HSE06 gives NiCr$_5$Te$_8$ [P2/m] (-1.5% isotropic strain within the (001) plane) (remark: doubtful) a calculated bandgap of 0.00 eV.
PBEsol gives FeLa$_2$BaO$_6$ [R-3] (at the lattice parameters of BaSc$_2$FeO$_6$) a calculated bandgap of 0.00 eV.
OFR2 predicts that ZnCuY$_4$ [P4/mmm] (at the lattice parameters of Y$_4$AgZn) has a calculated bandgap of 0.00 eV.
HSE06 predicts that HfNb2MoC4 [C2/m] (-0.75% uniaxial strain along [001]) has a calculated bandgap of 0.00 eV.
PBE0 predicts that Ti$_3$La$_4$O$_{12}$ [R-3] (under 12 GPa pressure) has a calculated bandgap of 5.34 eV. In experiments on Ti3La4O12 (R-3) at ambient pressure, the band gap is 3.95 eV (powder, diffuse reflectance onset).
PBEsol+D3 predicts that chalcopyrite AgAlS2 [I-42d] has a calculated bandgap of 2.09 eV. Measurements on it find a band gap of 3.13 eV (chalcopyrite).
TASK predicts that PbCO$_3$ [Pmmn] has a calculated bandgap of 4.60 eV. Experiment gives PbCO3 (Pnma) a band gap of 4.4 eV.
optB88-vdW gives KLaNb2O6 [C2/m] (on the lattice of KLaTi2O6) a calculated bandgap of 0.00 eV.
HSE06 predicts that TiBaO$_3$ [P6$_3$/mmc] has a calculated bandgap of 3.27 eV. Experimentally, TiBaO3 (P4mm) has a band gap of 3.3 eV (n-type).
HSE06 predicts that RaPtCl6 [R-3m] has a calculated bandgap of 3.03 eV.
HSE12 gives BiIn$_5$Au$_6$ [R32] (uniaxial strain ∥ [1-100]: +1.5%) a calculated bandgap of 0.00 eV.
HSE06 gives TiTaMo4 [Cmmm] a calculated bandgap of 0.00 eV.
TASK predicts that C$_7$BrF$_4$N [Pna2$_1$] has a calculated bandgap of 4.03 eV.
r2SCAN50 predicts that YSeCl [Pmmn] has a calculated bandgap of 5.76 eV.
r2SCAN+rVV10 predicts that VMoSeTe$_3$ [P3m1] has a calculated bandgap of 0.00 eV.
r2SCAN predicts that BiVH6 [R-3] (remark: doubtful) has a calculated bandgap of 0.00 eV.
HSE06 gives Ni$_5$Pd$_2$Fe$_2$ [C2/m] (-1.5% isotropic strain within the (010) plane) a calculated bandgap of 0.00 eV.
HSE06 gives Hg$_4$AuAgZr$_2$ [Amm2] a calculated bandgap of 0.00 eV.
PBEsol gives InAg$_2$CuBa [I4mm] (uniaxial strain ∥ [001]: +1.5%) a calculated bandgap of 0.00 eV.
r2SCAN gives Ca2IrGaO6 [C2/m] (+1.5% biaxial strain in the (010) plane) a calculated bandgap of 0.00 eV.
r2SCAN gives Lu$_6$O$_3$N$_2$ [C2/m] a calculated bandgap of 0.00 eV.
HSE06 gives Hf$_4$Ca$_3$SrSb$_8$ [R-3m] (under 4 GPa pressure) a calculated bandgap of 0.00 eV.
rVV10 predicts that ZnFeMnMo [F-43m] has a calculated bandgap of 0.00 eV.
LDA predicts that PbTiAs2O8 [C2/m] has a calculated bandgap of 2.03 eV.
mBEEF predicts that AuAlB$_4$ [P6/mmm] (at the lattice parameters of MgAuB$_4$) has a calculated bandgap of 0.00 eV.
PBEsol+DMFT predicts that Co$_4$NbTa [P-3m1] has a calculated bandgap of 0.00 eV.
r2SCAN+rVV10 predicts that PbC$_2$O$_4$ [C2/c] (+1.6% isotropic strain within the (010) plane) has a calculated bandgap of 3.21 eV.
HSE06+D3 gives Ga$_4$TeS$_3$ [Pm] (shear strain of +2.25% between the [100] and [010] directions) a calculated bandgap of 2.01 eV.
HSE06 predicts that SnTi$_4$SiC$_2$ [P-6m2] (uniaxial strain ∥ [11-20]: +0.5%) has a calculated bandgap of 0.00 eV.
WC predicts that tetragonal Pt$_2$LaGe$_2$ has a calculated bandgap of 0.00 eV. As measured, Pt2LaGe2 (P21/c) has a band gap of 0 eV (a metal, no gap).
HSE06 gives Pt$_3$Fe$_5$ [I4/mmm] a calculated bandgap of 0.00 eV.
HSE06 predicts that Cd$_2$AuAg$_3$Ge$_2$S$_4$Se$_4$ [C2] has a calculated bandgap of 1.47 eV.